cuprite Cu2O: calculated and measured properties

Volume. Calculations give 13.33 Å³/atom with PBE, 12.69 Å³/atom with r2SCAN+D3(BJ), 12.63 Å³/atom with SevenNet-0+D3(BJ) (machine-learned potential), 12.78 Å³/atom with r2SCAN, 13.08 Å³/atom with HSE06, 13.29 Å³/atom with revPBE+D3, 12.66 Å³/atom with PET-OMat-S+D3(BJ) (machine-learned potential), 12.19 Å³/atom with LDA, 12.23 Å³/atom with PET-OMAD-S+D3(BJ) (machine-learned potential), 12.71 Å³/atom with r2SCAN+D4, 13.02 Å³/atom with optB88-vdW+U, 12.63 Å³/atom with PBEsol, 13.08 Å³/atom with SevenNet-0 (machine-learned potential) and 13.7 Å³/atom with revPBE. Experiment gives 12.96 Å³/atom (diffraction).

Band gap. Calculations give 0.60 eV with vdW-DF3-opt2, 0.57 eV with optB86b-vdW, 0.53 eV with PBE+D4, 2.03 eV with HSE06, 1.31 eV with GW (G0W0@PBEsol), 0.79 eV with r2SCAN, 2.21 eV with DD-RSH-CAM with spin-orbit coupling, 0.53 eV with PBEsol+D3, 0.47 eV with PBEsol+SOC, 0.56 eV with rev-vdW-DF2, 0.51 eV with PBE, 0.82 eV with mBJ, 1.24 eV with GW (G0W0@PBE) and 1.38 eV with GW (G0W0@LDA). Measurements give 2.1 eV (cuprite).

Grüneisen parameter at 300 K. Calculations give -0.1 with r2SCAN. Measurements give 0.223 (cubic, 293 K, from measured expansion, bulk modulus and heat capacity) and 0.235 (cubic, from measured expansion, bulk modulus and heat capacity).

Lattice constant a. Calculations give 4.226 Å with PBEsol, 4.281 Å with HSE06, 4.181 Å with LDA, 4.308 Å with PBE and 4.256 Å with r2SCAN. Measurements give 4.27 Å (cubic, 300 K), 4.263 Å and 4.27 Å (cuprite).

C11. Calculations give 122.5 GPa with PBE, 137.6 GPa with r2SCAN+rVV10, 142.1 GPa with PBEsol+SOC, 125.5 GPa with PBEsol+D3, 156.3 GPa with LDA, 139 GPa with r2SCAN, 105.8 GPa with rigid-ion Morse (force field), 130.9 GPa with MACE-MPA-0 (machine-learned potential), 105.6 GPa with SevenNet-l3i5 (machine-learned potential), 130.1 GPa with rev-vdW-DF2, 140.1 GPa with PBEsol, 104.1 GPa with revPBE, 130.6 GPa with LDA+U and 104.9 GPa with PBE+U. Measurements give 121 GPa (cuprite, simple cubic, quoted earlier experiment).

Electron mass. Calculations give 0.946 m_e with LDA (VWN), 0.93 m_e with TPSS, 0.86 m_e with WC, 0.926 m_e with PBE, 0.947 m_e with LDA, 0.944 m_e with RPBE, 0.9 m_e with r2SCAN+D4, 0.66 m_e with PBE+U, 0.971 m_e with MS2, 0.92 m_e with r2SCAN, 0.949 m_e with PBEsol, 0.839 m_e with HSE06, 0.759 m_e with GLLB-SC and 0.883 m_e with BEEF-vdW. Measurements give 0.99 m_e (cuprite, polaron mass, uncorrected) and 1 m_e (cuprite, single crystal, 1.2 K, magneto-absorption up to 32 T with exciton level fit).